We ran EAM (force field) on cubic Fe7 Ni1 (space group Im-3m) (-0.8% isotropic strain within the (111) plane) and found that its energy relative to the unstrained cell is 2.024 meV/atom and its mean in-plane stress, positive in tension is -3.584 GPa. When PbSnO3 (Fd-3m) is measured, the band gap is 2.8 eV (powder, UV-vis diffuse reflectance). When cubic perovskite PbSnO3 (space group Pm-3m) is calculated with GGA-PBE (remark: doubtful), the calculated band gap is 0.96 eV. When orthorhombic Ge9 Si1 (space group Imm2) is calculated with GGA-PBEsol, the formation energy is 0.01 eV per atom. When hexagonal Se4 Ta1 W1 (space group P-6m2) is calculated with rev-vdW-DF2, the density of states within about 0.2 eV of the Fermi level is 0.440 states/eV per atom. When cubic Al1 Ir4 Ti1 (space group F-43m) is calculated with r²SCAN, the density of states within about 0.2 eV of the Fermi level is 0.767 states/eV per atom. When an atomically thin sheet of In1 S1 Sb1 Te2 is calculated with HSEsol (remark: doubtful), the electron affinity is 5.25 eV. When orthorhombic Co1 Mg1 O2 (space group Pmn2_1) is calculated with PBE+U (remark: not the ground state), the calculated band gap is 1.59 eV. When orthorhombic Cl1 F3 (space group Cmc2_1) is calculated with rev-vdW-DF2, the calculated band gap is 2.59 eV. We ran GGA-PBEsol on BaSrZrTiO6 (space group Pmmm) and found that its hole mass (harmonic mean over directions) is 1.230 m_e. When tetragonal Bi1 Cu1 O2 (space group P4mm) (external pressure of 8 GPa) is calculated with MACE-MPA-0 (machine-learned potential), the volume is 13.2 Å³ per atom. When trigonal Al1 N2 Sc1 (space group P3m1) is calculated with GGA-PBE, the lowest optical phonon at the zone centre (negative if imaginary) is 82.37 cm⁻¹, the mean electronic relative permittivity is 5.762, the long-wavelength refractive index (mean over directions) is 2.401 and the birefringence (extraordinary less ordinary index) is -0.019. We ran GW (G₀W₀@PBE) on monoclinic Al1 Ga1 In1 P3 (space group Cm) and found that its calculated band gap is 2.19 eV. When hexagonal Mo1 Se4 W1 (space group P-6m2) (-2% isotropic strain within the (0001) plane) is calculated with rev-vdW-DF2, the strain normal to the (0001) plane is 0.940 %. We ran PET-MAD-S 1.6 (machine-learned potential) on monoclinic Pt2 Si4 Ti1 Zr1 (space group Pm) (+1.5% isotropic strain within the (010) plane) and found that its energy relative to the unstrained cell is 3.257 meV/atom and its mean in-plane stress, positive in tension is 2.331 GPa. When TaNbSi2 (space group R-3m) is calculated with GGA-PBEsol, the formation energy is -0.16 eV per atom. When hexagonal Ag6 C1 Te1 (space group P-6m2) is calculated with PBE+rVV10L, the density of states within about 0.2 eV of the Fermi level is 0.270 states/eV per atom.